DFT results

PBE0@PBE run on Pb3TeO6 in Cmcm, on the lattice of Pb3SeO6 finished: calculated E_g (direct) = 2.247 eV
LDA (VWN) run on Ge₂SSe in Pmn2₁, #31 finished: calculated E_g (direct) = 1.001 eV [experimental value: Ge2SSe (alloy, Pnma): smallest direct gap 1.38 eV (polarised absorption and photoreflectance)]
HSE06 run on Ge₄SSeTe₂ in Pm, #6, -1.6% biaxial strain in the (001) plane finished: calculated E_g (direct) = 0.976 eV
HSE06@PBE run on wurtzite zinc sulfide in P6₃mc, #186, +0.75% biaxial strain in the (10-10) plane finished: calculated E_g (direct) = 3.364 eV [experimental value: unstrained ZnS (2H, P63mc): band gap 3.91 eV (2 K, gap at Gamma)]
r2SCAN+rVV10 run on Ge₂SbAsTe₅ in P3m1, #156 (remark: doubtful: the gap is so narrow that the bands may be crossed or inverted) finished: calculated E_g (direct) = 0.141 eV
TASK run on tetragonal perovskite barium titanate, +1.8% shear strain between [110] and [001] (remark: doubtful: the cells may differ in a second way, such as a distortion that only some of them made, so their differences needn't come from the stated change) finished: calculated E_g (direct) = 3.364 eV [experimental value: unstrained BaTiO3 (P4mm): smallest direct gap 3.05 eV (298 K, optical absorption)]
PBE run on Zn₂SnGeN₄ in Pc, #7, at 7.5 GPa finished: calculated E_g (direct) = 0.956 eV
GW (G₀W₀@PBE) run on alpha-gallium nitride finished: calculated E_g (direct) = 2.624 eV [experimental value: band gap 3.4 eV (wurtzite, optical)]
HSE06@PBE run on Sn2S3Se in Imm2, +1.2% uniaxial strain along [100] finished: calculated E_g (direct) = 1.569 eV
MS2 run on GeSiO4 in F-43m, on the lattice of ZrSiO4 finished: calculated E_g (direct) = 1.737 eV
GW (G₀W₀@PBE) run on Cd₂HgF₆ in P-3m1, #164, +3% biaxial strain in the (0001) plane finished: calculated E_g (direct) = 4.108 eV
PBEsol run on SrAl₂ZrO₆ in P4/mmm, #123, at 4 GPa finished: calculated E_g (direct) = 2.337 eV
HSEsol run on α-PbO in P4/nmm finished: calculated E_g (direct) = 3.158 eV [experimental value: smallest direct gap 2.84 eV (300 K, optical absorption)]
PBE run on GaAlAs₂ in P3m1, #156 finished: calculated E_g (direct) = 0.588 eV
PBE0 run on Li2Cu2NCl in Immm finished: calculated E_g (direct) = 3.445 eV
LDA+U run on GeTiO₃ in R-3, #148 finished: calculated E_g (direct) = 1.548 eV